First-principles data

| Crystal | Symmetry | Case | Theory | Remark | Result | measured |
|---|---|---|---|---|---|---|
| Cu3Sn | P63/mmc, No. 194 | - | WC | - | volume 13.9 Å³/atom | Cu3Sn (Cmcm): volume = 14.28 Å³/atom (293 K, diffraction) |
| Cd3ZnS2TeSe | Pm | 1 + 1 superlattice | PET-MAD-S 1.6 (machine-learned potential) | - | G_Hill 17.24 GPa; Young's modulus (Voigt–Reuss–Hill average) 46.64 GPa; max. Γ phonon freq. (computed cell) 277.6 cm-1; Poisson's ratio (Hill) 0.352; polycrystalline P-wave velocity 3.818 km s⁻¹; transverse sound velocity vt of the polycrystalline aggregate 1.822 km s⁻¹ | - |
| TaNbN2 | P321 | - | LDA+SOC | - | electronic density of states near the Fermi level (within about 0.4 eV) 0.127 states/eV per atom | - |
| Sb2SeTe2 | - | sheet | MS2 | doubtful | CBM depth below vacuum 4.59 eV | - |
| Au2CuPdIn3Sn | Pmm2, No. 25 | superlattice, 3/3 stacking | PBE | - | avg. distance from Pd to its 9 NNs 2.844 Å | - |
| cubic gallium arsenide | - | - | LDA | - | volume 22.3 Å³/atom | volume = 22.59 Å³/atom (diffraction) |
| MnBi2Te4 | - | 2D sheet, parallel-stacked bilayer with Te directly above non-interfacial Te | PET-OMat-S+D3(BJ) (machine-learned potential) | - | interlayer binding energy Eb of the two sheets 0.409 J/m² | - |
| SrEuTl4 | P-6m2, No. 187 | superlattice, 1/1 stacking | PET-OMat-S (machine-learned potential) | - | enthalpy of formation -0.35 eV/atom | - |